crystal	space group	case	method	remark	magnetization M [μ_B/atom]	lab value
KFeAgF<sub>6</sub> (potassium iron silver fluoride)	C2	(100) slab, 11.8 Å thick film	HSE12	-	0.44	-
VSe<sub>2</sub> (vanadium selenide)	P-6m2	atomically thin sheet, 4 layers thick	SCAN+rVV10	-	0.33	-
Ti2CoAl	R3m	(11-20) surface, 7.1 Å film	PBEsol	-	0.06	-
intermetallic ZrRuFeSn	F-43m	(110) slab, 11.1 Å thick film	PBEsol	-	0.15	-
Tl<sub>2</sub>ReCl<sub>6</sub> (thallium rhenium chloride)	Fm-3m	(111) slab, 5.6 Å thick film	r²SCAN	not the ground state	0.33	-
intermetallic Ti<sub>3</sub>In	Fm-3m	-	PBEsol+SOC	-	0.40	-
Fe<sub>2</sub>AlB<sub>2</sub> (iron aluminum boride)	P4/mbm	-	HSE06	-	0.60	FeAl0.5B (alloy, Cmmm): saturation moment per atom = 0.476 μB (2 K, SQUID saturation magnetization)
La<sub>4</sub>NiPt<sub>5</sub>Mn<sub>2</sub>Si<sub>8</sub>	Fmm2	-	PBEsol	-	0.26	-
intermetallic Fe<sub>5</sub>PtPdNi<sub>3</sub>	Amm2	-	PBEsol	-	1.61	-
K2PuCl6	C2/m	-	TASK	-	0.44	-
CuGeO<sub>3</sub>	P2<sub>1</sub>/c	(010) slab, 10.1 Å thick film	PBEsol	doubtful: two programs disagree under PBEsol	0.20	-
intermetallic CrMoPt<sub>2</sub>Ni<sub>12</sub>	Cmmm	-	PBEsol	-	0.06	-
BaMnF<sub>4</sub> (barium manganese fluoride)	Cmc2<sub>1</sub>	(010) slab, 7.5 Å thick film	r2SCAN+rVV10	not the ground state	0.83	-
Ca<sub>2</sub>Fe<sub>2</sub>P<sub>2</sub>CN	Imma	-	PBEsol	-	0.08	-
intermetallic Ti<sub>2</sub>Co	I4/mmm	(100) slab, 11.8 Å thick film	BLYP	-	0.15	-
MnSb<sub>2</sub> (manganese antimonide)	Pa-3	(001) slab, 6.5 Å thick film	HSE06	-	1.05	-